Simulation summary

We ran v2-sregTM on Mo₃PdSe₈ in R3̄ and found that its calculated E_g is 0.00 eV.
In the lab, In0.5Al0.5P (alloy, F-43m) shows a smallest direct gap of 2.61 eV (film, 6e+17 carriers per cm³, p-type cladding layer in laser structure, photoreflectance). When ordered In₀.₅Al₀.₅P in P3m1 is calculated with GLLB-SC, the calculated E_g is 2.51 eV.
When In4Al2AsPSb4 in C2 is calculated with AM05 (remark: doubtful: the gap is so narrow that the bands may be crossed or inverted), the calculated E_g is 0.04 eV.
Experiment gives unstrained GaSe (P63/mmc) a band gap of 2.0 eV. We ran HSE06+D3 on 2H beta-gallium monoselenide (-1% isotropic strain within the (101̄0) plane) and found that its calculated E_g is 1.95 eV.